Simulation summary

formula	symmetry	system	observed	method	result
Ba8AlRh7F40	P-1	-	-	r2SCAN meta-GGA	shear modulus of elasticity 29 GPa; Young's modulus E 74 GPa
CdTi$_4$N$_3$	P6$_3$/mmc, no. 194	neutral V$_\text{N}$, under nitrogen-rich conditions	-	r2SCAN meta-GGA	energy of formation 3.17 eV
SmScO$_3$	Pnma, no. 62	-	volume 12.70 Å³/atom (diffraction)	r2SCAN meta-GGA	atomic volume 12.7 Å³ per atom
Ba2MgMoO6	Fm-3m	-	band gap 2.7 eV (powder, diffuse reflectance)	HSE06 hybrid DFT	calculated band gap 3.45 eV